DFT results

SrZrO3 in Pnma by DFT (PBEsol) => cell length a 5.816 Å, lattice parameter b 8.165 Å, c 5.760 Å; vs experiment: a = 5.811, b = 8.196, c = 5.791 Å (diffraction, on the paper's own axes)
goslarite (ZnSO₄·7H₂O) by r2SCAN meta-GGA => cell length a 6.714 Å, lattice parameter b 11.807 Å, c 11.978 Å
YbIn3 in Pm-3m by revPBE => cell length a 4.723 Å; vs experiment: a = 4.611 Å (diffraction)
caesium tetrachloromercurate in Pnma by r2SCAN meta-GGA => cell length a 9.939 Å, lattice parameter b 7.553 Å, c 13.663 Å; vs experiment: a = 9.789, b = 7.541, c = 13.418 Å (diffraction, on the paper's own axes)
Mg1 O5 Te2 in Pbcn by DFT (PBE) => cell length a 7.406 Å, lattice parameter b 10.848 Å, c 6.061 Å; vs experiment: a = 7.239, b = 10.658, c = 5.988 Å (295 K, diffraction, on the paper's own axes)
tetragonal lead(II) titanate by DFT (PBEsol) => cell length a 3.859 Å, c 4.269 Å; vs experiment: a = 3.904, c = 4.151 Å (tetragonal)
LuPd3 in Pm-3m by PBE+D3 => cell length a 4.032 Å; vs experiment: a = 4.029 Å (diffraction)
titanium(III) oxybromide in Pmmn by PBE+D3 => cell length a 3.350 Å, lattice parameter b 4.021 Å, c 7.889 Å; vs experiment: a = 3.487, b = 3.787, c = 8.529 Å (diffraction, on the paper's own axes)
rock salt thorium(IV) carbide in Fm-3m by SCAN => cell length a 5.351 Å; vs experiment: a = 5.34 Å (fcc)
dithallium oxide in R-3m by optB88-vdW => cell length a 3.589 Å, c 38.545 Å; vs experiment: a = 3.516, c = 37.67 Å (trigonal)
SbAs in R3m by LAK (remark: it relaxed far from the starting structure) => cell length a 3.965 Å, c 15.089 Å; vs experiment: a = 4.066, c = 10.889 Å (single crystal, 295 K, single-crystal X-ray diffraction)
HfRh in Pm-3m by r²SCANh => cell length a 3.252 Å; vs experiment: a = 3.227 Å (diffraction)